Formula	Space group	expt.	Theory	Average volume per atom [Å³ per atom]
F2S3SnSr2	Pnma	volume = 20.79 Å³/atom (diffraction)	HSEsol	20
post-perovskite calcium iridate	-	volume = 11.31 Å³/atom (205 K, diffraction)	PBEsol, at 300 K with vibrations, on the crystal relaxed again in that	11